Computed values

According to PBEsol, Ga in #63 (at 9 GPa) (remark: without LO-TO splitting) has a highest Γ-point phonon frequency of 238 cm^-1. As measured, Ga (Cmce) at ambient pressure has a highest zone-centre phonon of 246 cm⁻¹ (Raman scattering). At the PBEsol level, ordered Sn0.25Ge0.625Si0.125 in #156 (+3% uniaxial deformation along [0001]) (remark: without LO-TO splitting) shows a highest Γ-point phonon frequency of 350 cm^-1. According to SevenNet-l3i5+D3(BJ) (machine-learned potential), SnSTe in #24 (remark: doubtful: it relaxed to a cell whose proportions differ from the given one's by over 8%; without LO-TO splitting) has a highest Γ-point phonon frequency of 294 cm^-1. According to PBEsol, BeCu2GeS4 in I-42m (remark: without LO-TO splitting) has a highest Γ-point phonon frequency of 559 cm^-1. According to HSE06, chalcopyrite AlCuTe2 (under biaxial strain of -2.4% in the (001) plane) (remark: without LO-TO splitting) has a highest Γ-point phonon frequency of 338 cm^-1. At the SevenNet-l3i5+D3(BJ) (machine-learned potential) level, calcium tin nitride (CaSn2N2) in #166 (remark: doubtful: it relaxed to a cell whose proportions differ from the given one's by over 8%; without LO-TO splitting) shows a highest Γ-point phonon frequency of 493 cm^-1. According to PBEsol, InGa5PBi5 in Pmm2 (remark: without LO-TO splitting) has a highest Γ-point phonon frequency of 268 cm^-1. At the PBEsol level, ordered ZnS0.4Se0.2Te0.4 in #160 (remark: without LO-TO splitting) shows a highest Γ-point phonon frequency of 324 cm^-1. At the PET-OMAD-S (machine-learned potential) level, GaIn5As2P4 in #5 (remark: without LO-TO splitting) shows a highest Γ-point phonon frequency of 336 cm^-1. At the PET-MAD-S 1.6 (machine-learned potential) level, the La-Zn-In compound La4ZnIn in #123 (remark: without LO-TO splitting) shows a highest Γ-point phonon frequency of 116 cm^-1. At the HSE06+D3(BJ) level, ReTiS2Te2 in #156 (remark: without LO-TO splitting) shows a highest Γ-point phonon frequency of 410 cm^-1. According to PBEsol, Cu2ZnSnS2Te2 in Fmm2 (at 2 GPa) (remark: without LO-TO splitting) has a highest Γ-point phonon frequency of 297 cm^-1. At the r2SCAN level, HgAg2GeSSe3 in #8 (under biaxial strain of +0.5% in the (001) plane) (remark: without LO-TO splitting) shows a highest Γ-point phonon frequency of 353 cm^-1. At the PET-OMAD-S (machine-learned potential) level, CaZnBr2 in R-3m (remark: without LO-TO splitting) shows a highest Γ-point phonon frequency of 238 cm^-1. According to r2SCAN, ramsdellite TiO2 (remark: without LO-TO splitting) has a highest Γ-point phonon frequency of 864 cm^-1. When TiO2 (rutile, P42/mnm) is measured, the highest zone-centre phonon is 826 cm⁻¹ (Raman-active B2g mode). According to LDA, zirconium gallium nitride (Zr4GaN3) in #221 (remark: without LO-TO splitting) has a highest Γ-point phonon frequency of 436 cm^-1. According to HSE06, rhombohedral FeBiO3 (under biaxial strain of -1% in the (10-10) plane) (remark: without LO-TO splitting) has a highest Γ-point phonon frequency of 679 cm^-1. In experiments on unstrained FeBiO3 (rhombohedral R3c), the highest zone-centre phonon is 525 cm⁻¹ (bulk sample, E mode, Raman spectroscopy). At the PET-MAD-S 1.6 (machine-learned potential) level, Al6As5Sb in #156 (remark: without LO-TO splitting) shows a highest Γ-point phonon frequency of 385 cm^-1. According to WC, the Pd-Pt compound Pd5Pt in #123 (remark: without LO-TO splitting) has a highest Γ-point phonon frequency of 232 cm^-1. At the PBEsol level, AuSn2Sb in R-3m (remark: without LO-TO splitting) shows a highest Γ-point phonon frequency of 121 cm^-1. At the r2SCAN level, strontium gold indium germanide (SrAuIn2Ge) in #107 (remark: without LO-TO splitting) shows a highest Γ-point phonon frequency of 199 cm^-1. According to r2SCAN, tantalum vanadium molybdenum oxide (TaV2MoO6) in #146 (remark: doubtful; without LO-TO splitting) has a highest Γ-point phonon frequency of 688 cm^-1. At the HSE06 level, CuGeP2 in #122 (under biaxial strain of +2% in the (001) plane) (remark: without LO-TO splitting) shows a highest Γ-point phonon frequency of 365 cm^-1. At the r2SCAN level, gallium niobium oxide (GaNbO4) in #12 (under biaxial strain of -1.5% in the (001) plane) (remark: without LO-TO splitting) shows a highest Γ-point phonon frequency of 922 cm^-1. According to PBEsol, cubic CaSiO3 perovskite in #221 (+2% [001] uniaxial strain, lateral dimensions fixed) (remark: without LO-TO splitting) has a highest Γ-point phonon frequency of 726 cm^-1. At the rVV10 level, PtVSSe3 in #6 (remark: without LO-TO splitting) shows a highest Γ-point phonon frequency of 402 cm^-1. According to PBEsol, MgHg2Se2Te in #71 (remark: without LO-TO splitting) has a highest Γ-point phonon frequency of 206 cm^-1. At the HSE12s level, the Pd-Zn compound Pd3Zn in #139 (remark: without LO-TO splitting) shows a highest Γ-point phonon frequency of 213 cm^-1. At the PBEsol level, the La-Ru-Ir-Ga compound LaRuIrGa2 in #119 (remark: without LO-TO splitting) shows a highest Γ-point phonon frequency of 265 cm^-1. At the PBEsol level, indium gallium antimonide (In4Ga3Sb7) in #160 (remark: without LO-TO splitting) shows a highest Γ-point phonon frequency of 207 cm^-1. At the GAM level, BiBa4Te2Br in #139 (keeping the Sr4BiTe2Br lattice) (remark: without LO-TO splitting) shows a highest Γ-point phonon frequency of 125 cm^-1. According to HSE06, NbRh in P4/mmm (+2.4% shear strain between [100] and [001]) (remark: without LO-TO splitting) has a highest Γ-point phonon frequency of 225 cm^-1.